Calculated properties

With DFT (r2SCAN), we obtain for Th3CoNi2Ga3 (P-62m) a shear modulus of 45 GPa and a Young's modulus of 118 GPa.
With a learned potential, on a structure that the potential relaxed and DFT didn't, we obtain for Ba3ZnMn2S6 (C2, monoclinic) a volume by a learned potential, on a structure that it relaxed and DFT didn't of 27.77 Å³ per atom, a formation energy by a learned potential, on a structure that it relaxed and DFT didn't of -1.719 eV per atom and an energy above rivals by a learned potential, on a structure that it relaxed and DFT didn't of 81 meV per atom.
With r2SCAN+rVV10, we obtain for LuBiO3 (R3c) a calculated band gap of 3.41 eV.
Calculations on Cs2NaSbCl6 double perovskite (Fm-3m) with r2SCAN+rVV10 yield a volume of 30.4 Å³/atom.
Calculations on HgSO4 (C2, monoclinic) with r2SCANh yield a calculated band gap of 3.62 eV. When HgSO4 (Pmn21) is measured, the band gap is 4.13 eV (298 K, UV-Vis-NIR transmittance).
Calculations on CaZn2P2 (P-3m1, trigonal) (start: r²SCAN) with GW (G0W0@r2SCAN) yield a calculated band gap of 1.75 eV.
Calculations on LiTlCr2S4 (Imma, orthorhombic) with DFT (PBE) yield a calculated band gap of 0.00 eV.
With r2SCAN+D4, we obtain for 1T'''-MoS2 a density of 4.79 g/cm³ and an energy above competing phases of 190 meV/atom. Measurements on MoS2 (molybdenite, P63/mmc) find a density of 5.06 g/cm³.
With hybrid DFT (HSE06), we obtain for Cs3LiF4 (I-43m, cubic) a calculated band gap of 7.68 eV.
Calculations on orthorhombic GeS (Pnma, orthorhombic) with hybrid DFT (HSE06) yield a calculated band gap of 0.95 eV. Experiment gives GeS (Pnma) a band gap of 1.6 eV.
Calculations on PbTa2S3 (P-6m2, hexagonal) with r2SCAN+rVV10 yield a magnetic moment of 0.00 μB/atom.
Calculations on Nb2N3 (Pnma) with derived from the RPA on formation and cohesion (on PBEsol's orbitals) yield a formation energy per N atom by the RPA of -1.58 eV.
With hybrid DFT (HSE06), we obtain for LiLuW2O8 (P2/c, monoclinic) a formation energy of -2.54 eV/atom.
Calculations on Cs2Al2O(PO4)2 (P-1, triclinic) with DFT (r2SCAN) yield a calculated band gap of 5.76 eV.
Calculations on LuBi2InO6 (R3, rhombohedral) with r2SCAN+U yield a magnetic moment of 0.00 μB/atom.
Calculations on AgHgSBr (Pmma) with r2SCAN+rVV10 yield a calculated band gap of 1.83 eV.
Calculations on La2MgHfO6 (Fm-3m, cubic) with DFT (PBE) yield a formation energy of -3.15 eV/atom.
Calculations on NiMn2F6 (P-421m, tetragonal) with DFT (PBEsol) yield a formation energy of -2.02 eV/atom.
Calculations on Ce2Ti7N11 (C2/m, monoclinic) with DFT (PBE) yield a volume of 10.8 Å³/atom.
Calculations on Ca2FeP2 (Ibam, orthorhombic) with DFT (PBE) yield a formation energy of -0.88 eV/atom.
With LDA against the same mixture, we obtain for β-Cu2P2O7 (C2/m) (compare: mixture) an energy in LDA above the mixture of its competing phases of -18 meV per atom.
With r2SCAN+rVV10, we obtain for TlDySe2 (R-3m, rhombohedral) (remark: 4f levels left out) a calculated band gap of 1.46 eV.
With GW (G0W0@r2SCAN), we obtain for CaMg4CdN4 (P-3m1, trigonal) (start: r²SCAN) a calculated band gap of 2.61 eV.
With r2SCAN+rVV10, we obtain for NaV2HTe2 (P4/mmm, tetragonal) a density of 5.05 g/cm³, a cohesive energy of 3.69 eV/atom and a states at Fermi level of 0.056 per eV per atom.